DFT (r2SCAN) run on CdZn2S3 (space group P31m, trigonal) finished: atomic volume = 21.4 Å³ per atom
DFT (r2SCAN) run on Ba2AgAuPb12 (space group I4/mmm, tetragonal) finished: atomic volume = 33.6 Å³ per atom
DFT (r2SCAN) run on WSi (space group P4/nmm, tetragonal) finished: atomic volume = 14.0 Å³ per atom
HISS run on Fr3Y2LuS6 (space group C2/m) finished: atomic volume = 29.2 Å³ per atom
DFT (r2SCAN) run on LaLu3Te2SeS (space group Pm, monoclinic) finished: atomic volume = 25.6 Å³ per atom
rVV10 run on HfTaS2Se2 (space group Cm, monoclinic) finished: atomic volume = 22.7 Å³ per atom
SCAN run on Mg3Be3NiO8 (space group C2/m) finished: atomic volume = 8.1 Å³ per atom
hybrid DFT (HSE06) run on LaVO4 (space group I4_1/a, tetragonal) finished: atomic volume = 13.4 Å³ per atom; vs experiment: LaVO4 (P21/c): volume = 13.91 Å³/atom (diffraction)
PET-MAD-S 1.6 (machine-learned potential) run on TaPt2 (space group Immm) finished: atomic volume = 15.8 Å³ per atom; vs experiment: TaPt2 (Cmcm): volume = 15.90 Å³/atom (diffraction)
DFT (r2SCAN) run on rock-salt TiC (space group Fm-3m, cubic) finished: atomic volume = 10.2 Å³ per atom; vs experiment: volume = 10.13 Å³/atom (diffraction)
DFT (r2SCAN) run on V2RuIrRh8 (space group C2/m) finished: atomic volume = 13.6 Å³ per atom
DFT (r2SCAN) run on Ta4InSnC2 (space group Amm2, orthorhombic) finished: atomic volume = 15.6 Å³ per atom